DFT results

When ZrV2H2 (I-4) is calculated with PBE, the K$_{0}$ is 158 GPa.
When GaF3 (R-3) is calculated with r2SCAN+D4, the E$_{form}$ is -2.83 eV per atom. When GaF3 (R-3c) is measured, the formation enthalpy is -1175 kJ/mol.
We ran HSE06 on LuTlF$_{4}$ (Pbcm) and found that its calculated minimum direct band gap is 5.52 eV, its calculated SOC-corrected band gap is 5.38 eV, its D$_{calc}$ is 6.48 g/cm³ and its E$_{hull}$ (compound itself excluded from the hull) is 24 meV per atom.
We ran r2SCAN+U on lepidocrocite (FeO$_{2}$H) (Cmcm) and found that its highest magnetic moment on any atom is 3.95 μ_B, its net magnetization is 0.00 T and its energy by which FM order is favored over the best competing order is -106 meV per magnetic atom. Experimentally, FeO2H (Pnma) has an ordered moment of 4.45 μB (for Fe, at 15 K, by neutron diffraction, on a powder). Experimentally, FeO2H (α, goethite, Pnma) has a saturation magnetisation of 0.0025 T (298 K, approximate, weak ferromagnetism of antiferromagnet).
When Ni7Cu3Te2 (P-4m2) is calculated with PBE, the E$_{form}$ is -0.04 eV per atom.
When TlIF$_{4}$ (I4/mcm) is calculated with HSE06, the calculated band gap is 4.35 eV.
When TlZnPO4 (P21) is calculated with r2SCAN, the calculated band gap is 4.23 eV.
We ran r2SCAN+U on VGa$_{4}$O$_{8}$ (C2/m) (remark: the magnetic order is undecided) and found that its highest magnetic moment on any atom is 0.82 μ_B, its net magnetization is 0.08 T and its energy by which FM order is favored over the best competing order is 0.0 meV per magnetic atom.
When CoZrH$_{3}$ (Cmcm) (nonmagnetic calculation) is calculated with PBE, the D$_{calc}$ is 6.44 g/cm³, the crystal binding energy relative to isolated atoms is 4.01 eV per atom and the electronic DOS g(E$_{F}$) is 0.54 per eV per atom. In experiments on CoZrH3 (Cmcm), the density is 6.5 g/cm³.
We ran PBE on SiO$_{2}$ (P6$_{3}$/mmc) and found that its mean atomic volume is 21.5 Å³/atom. Measurements on SiO2 (P3221) find a volume of 13.03 Å³/atom (diffraction).
We ran r2SCAN on TaHfBa$_{2}$O$_{6}$ (Fm$\bar{3}$m) and found that its E$_{form}$ is -3.40 eV per atom.
When ScCa$_{3}$Sb$_{3}$ (R3c) is calculated with r2SCAN+rVV10, the D$_{calc}$ is 4.47 g/cm³, the E$_{hull}$ (compound itself excluded from the hull) is -21 meV per atom and the crystal binding energy relative to isolated atoms is 3.97 eV per atom.
We ran r2SCAN on LuAuSn (F-43m) and found that its q$_{Bader}$(Au) is -1.61 e.
When BaB$_{2}$O$_{4}$ (R3c) is calculated with r2SCAN, the D$_{calc}$ is 3.83 g/cm³, the E$_{hull}$ (compound itself excluded from the hull) is -15 meV per atom and the crystal binding energy relative to isolated atoms is 6.58 eV per atom. As measured, BaB2O4 (R3c) has a density of 3.85 g/cm³ (β, 298 K).
We ran HSE06+D3 on Hg3S2 (P-1) and found that its mean atomic volume is 24.0 Å³/atom.
When WZn$_{2}$Te$_{2}$Cl$_{4}$ (R3m) is calculated with HSE06, the calculated minimum direct band gap is 1.49 eV.
When Be$_{2}$RbCN$_{3}$ (Amm2) is calculated with r2SCAN+rVV10, the K$_{0}$ is 78 GPa.
When Cs$_{2}$O (P2$_{1}$/c) is calculated with PBE, the E$_{form}$ is -0.92 eV per atom. Experiment gives Cs2O (hexagonal, R-3m) a formation enthalpy of -346 kJ/mol (298 K).
When VCsN$_{2}$ (Cmce) is calculated with r2SCAN+rVV10, the magnetic moment per atom is 0.00 μ_B/atom.
When L-SbOF is calculated with r2SCAN+D4, the D$_{calc}$ is 5.30 g/cm³ and the E$_{hull}$ (compound itself excluded from the hull) is -9 meV per atom.
We ran PBE on Sc$_{2}$O$_{3}$ (C2/c) (nonmagnetic calculation) and found that its E$_{form}$ is -3.45 eV per atom. In the lab, Sc2O3 (Ia-3) shows a formation enthalpy of -1908 kJ/mol (298 K, Kubaschewski thermochemical tables).
We ran r2SCAN on Al$_{3}$Cs$_{4}$F$_{13}$ (P4/mmm) and found that its mean atomic volume is 15.9 Å³/atom.
We ran r2SCAN+rVV10 on MoLuBO$_{6}$ (P2$_{1}$) and found that its D$_{calc}$ is 6.30 g/cm³ and its crystal binding energy relative to isolated atoms is 6.56 eV per atom.
We ran r2SCAN+rVV10 on BiTiSbO6 (P312) and found that its mean atomic volume is 12.9 Å³/atom.
When CsNbF6 (Fm-3m) is calculated with r2SCAN, the mean atomic volume is 29.9 Å³/atom. In the lab, CsNbF6 (R-3) shows a volume of 18.22 Å³/atom (diffraction).
When Li4Sr3Ge2N6 (C2/m) is calculated with r2SCAN, the mean atomic volume is 13.1 Å³/atom. Experiment gives it a volume of 12.94 Å³/atom (diffraction).
When Hf$_{3}$MgLiF$_{15}$ (Pm) (nonmagnetic calculation) is calculated with r2SCAN, the mean atomic volume is 16.1 Å³/atom.
When AcRa$_{2}$SbO$_{6}$ (I4/m) is calculated with PBEsol, the E$_{form}$ is -2.58 eV per atom.
When MoCr$_{3}$Co$_{2}$O$_{8}$ (R$\bar{3}$m) is calculated with r2SCAN, the mean atomic volume is 10.6 Å³/atom.
When La2AsO2 (C2/m) is calculated with HSE06, the E$_{form}$ is -2.82 eV per atom.
When Mg(OH)2·H2O (P1) is calculated with HSE06, the calculated band gap is 5.94 eV.
We ran r2SCAN on GaCu$_{2}$Ca (P6$_{3}$/mmc) and found that its magnetic moment per atom is 0.00 μ_B/atom.